Calculated properties

PBE+D3 gives cadmium tetraphosphide (P2_1/c, No. 14) an average volume per atom of 20 Å3/atom. Measurements on it find a volume of 20.67 Å³/atom (diffraction).

BLYP gives ytterbium (Fm-3m, No. 225) an average volume per atom of 37 Å3/atom. Measurements on Yb (P63/mmc) find a volume of 41.63 Å³/atom (diffraction).

revPBE gives C40 niobium disilicide (P6_222, No. 180) an average volume per atom of 15 Å3/atom. As measured, it has a volume of 14.60 Å³/atom (diffraction).

DFT-HSE06 predicts that manganese bismuth telluride (R-3m, No. 166) has an average volume per atom of 33 Å3/atom. As measured, Bi2MnTe4 (R-3m) has a volume of 31.69 Å³/atom (diffraction).